Computed values

compound, symmetry, system, functional, result, expt.
InRh2Co, #225, -, LDA, cell volume per atom 14 Å3/atom, -
CuPd2Zn, #225, -, MACE-MPA-0 (machine-learned potential), E_form -0.4 eV per atom, -
LuLiS2, #141, -, PET-MAD-S 1.6+D3(BJ) (machine-learned potential), E_form -2.2 eV per atom, -
CuK4RbO2Te, #123, -, vdW-DF-cx, calculated E_g (direct) 1.165 eV, -
SnPtLa, #187, -, r2SCAN+rVV10, cell volume per atom 25 Å3/atom, SnPtLa (Pnma): volume = 23.63 Å³/atom (diffraction)
Cd4ZnS2Se3, #160, biaxially strained by -2% in the (0001) plane, r2SCAN+rVV10, elastic strain energy 5.893 meV/atom; average in-plane stress (tensile positive) -1.857 GPa, -
Ti2WAu, Ama2, -, r2SCAN, cell volume per atom 16 Å3/atom, -
ordered In1.5Ga0.5Te5, #8, -, r2SCAN+D3(BJ), cell volume per atom 34 Å3/atom, -